formula  symmetry  case  experimental value  functional  remark  result
Sc2NbMo3  R-3m  -  -  r2SCAN meta-GGA  -  calculated band gap 0.00 eV
Mn2Zr2CSi2  I4/mmm  -  -  r2SCAN meta-GGA  -  net magnetic moment 0.88 μB/atom
Pb2TiO4  I4/mmm  at 9 GPa  -  HSE06 hybrid DFT  -  change in volume -5.484 %
PtNi4Zn  Cmmm  FM spin arrangement  -  r2SCAN-L  -  calculated band gap 0.00 eV
Na3Ba3As2Bi  P-62m  at 3 gigapascals  -  vdW-DF3-opt2  -  mean electron effective mass 0.23 m_e
AgAl2Te4  P-42m  -  -  MACE-MPA-0 (machine-learned potential)  without LO-TO splitting  highest zone-center phonon frequency 303 cm-1
MnCo2Al  Fm-3m  (001) plane strained biaxially by +1.5%, remaining dimensions unchanged  -  DFT (PBEsol)  -  calculated band gap 0.00 eV
Mg2OS  Pmmn  -  -  DFT (PBEsol)  -  volume 13.8 Å³/atom
PbMoF6  R-3m  -  -  PET-OMat-S (machine-learned potential)  -  volume 14.7 Å³/atom
V4Mn  I4/m  -  -  r2SCAN meta-GGA  -  density of states within about 0.2 eV of the Fermi level 1.046 states/eV per atom
tantalum dioxide (TaO2)  I41/a  under +3% shear between [110] and [001]  -  r2SCAN meta-GGA  -  hole mass (harmonic mean over directions) 2.512 m_e; energy relative to the unstrained cell 3.401 meV/atom; shear stress 3.080 GPa
Bi2STe2  Cm  -  Bi2STe2 (R-3m): volume = 32.29 Å³/atom (diffraction)  rev-vdW-DF2  -  volume 31.1 Å³/atom
Hf3Pt  Cmcm  -  -  r2SCAN+rVV10  -  density of states within about 0.2 eV of the Fermi level 1.033 states/eV per atom
PdIn2  I4/mcm  -  -  r2SCAN meta-GGA  -  density 9.074 g/cm³; mean distance to the nearest neighbour 2.832 Å; lattice constant a 6.568 Å; lattice constant c 5.702 Å; mean distance from the Pd site to its 10 nearest neighbours 2.836 Å
BaLaO6I  P312  -  -  SevenNet-0 (machine-learned potential)  -  bulk modulus 66 GPa
Si7C  Pm  +2% biaxial strain in the (100) plane  -  r2SCAN meta-GGA  -  density of states within about 0.2 eV of the Fermi level 0.049 states/eV per atom; energy relative to the unstrained cell 11.00 meV/atom; mean in-plane stress, positive in tension 4.930 GPa